Calculated properties

Sn₆CuAg₅ [P-3m1], under biaxial strain of -1.5% in the (0001) plane by DFT (r2SCAN) => volume 21.9 Å³/atom
InAl2N3 [Cmc21] by PET-OMat-S (machine-learned potential) => volume 12.1 Å³/atom
AgRhCs₄C₄ [P-3m1] by DFT (PBE) => volume 30.5 Å³/atom
SnSi₂O₆ [C2] by DFT (PBEsol) => volume 14.2 Å³/atom
Cu₂IrNiCo₄ [P2/m] by DFT (r2SCAN) => volume 11.6 Å³/atom
cubic cesium lead bromide [Pm-3m], +1.2% uniaxial strain parallel to [110] by DFT (PBE) => volume 43.5 Å³/atom; vs experiment: unstrained CsPbBr3 (Pm-3m): volume = 40.45 Å³/atom (diffraction)
ordered Mg₀.₂Zn₀.₈O [R3m], under biaxial strain of +2% in the (10-10) plane by rigid-ion Morse (force field) => volume 11.9 Å³/atom
silicon carbide [Pmma] by GFN1-xTB (tight binding) (remark: doubtful: it relaxed to a cell whose proportions differ from the given one's by over 8%) => volume 11.6 Å³/atom; vs experiment: SiC (R3m): volume = 10.33 Å³/atom (diffraction)
zinc-blende aluminum phosphide, under biaxial strain of +0.8% in the (001) plane by GFN1-xTB (tight binding) => volume 21.7 Å³/atom
CuCoSbP [P3m1], under biaxial strain of -1% in the (11-20) plane by DFT (LDA) => volume 14.9 Å³/atom
Sc₂Ge₂Te₅ [P-3m1], under biaxial strain of +1% in the (0001) plane by rev-vdW-DF2 => volume 28.9 Å³/atom
Nb₃Ta₂HfC₆ [Cm] by PET-MAD-S 1.6 (machine-learned potential) => volume 11.4 Å³/atom
ordered Hf₀.₂₅Zr₀.₇₅Se₂ [C2/m], -1.2% uniaxial strain parallel to [100] by DFT (PBEsol) => volume 24.6 Å³/atom
WTa [Cmmm] by DFT (PBE) => volume 17.0 Å³/atom
PbPt₂Si [Pmc2₁] by DFT (PBEsol) => volume 19.4 Å³/atom
cesium hexafluorosilicate [Fm-3m] by DFT (r2SCAN) => volume 19.5 Å³/atom; vs experiment: volume = 19.52 Å³/atom (diffraction)
HgAgO [P4/mmm], at 2.5 GPa by PW91 => volume 17.2 Å³/atom
AlCuAg₂ [P4/mmm] by EAM (force field) => volume 15.8 Å³/atom
AlBNAs [P-6m2] by r2SCAN+D3(BJ) => volume 16.8 Å³/atom
spinel magnesium orthogermanate, under biaxial strain of -1% in the (110) plane by PET-MAD-S 1.6+D3(BJ) (machine-learned potential) => volume 9.8 Å³/atom; vs experiment: unstrained Mg2GeO4 (Fd-3m): volume = 10.01 Å³/atom (diffraction)
SnMg₄SiO₈ [F-43m], under biaxial strain of -1.5% in the (001) plane by rigid-ion Morse (force field) => volume 10.7 Å³/atom
ordered Sn₀.₇₅Si₀.₂₅ [P-4m2] by PBEsol+D3(BJ) => volume 30.3 Å³/atom
W2SSe3 [Pmm2] by optB88-vdW => volume 20.8 Å³/atom
IrPd2NiGe2 [P-4m2], -1.6% uniaxial strain along [001] by PET-MAD-S 1.6 (machine-learned potential) => volume 14.4 Å³/atom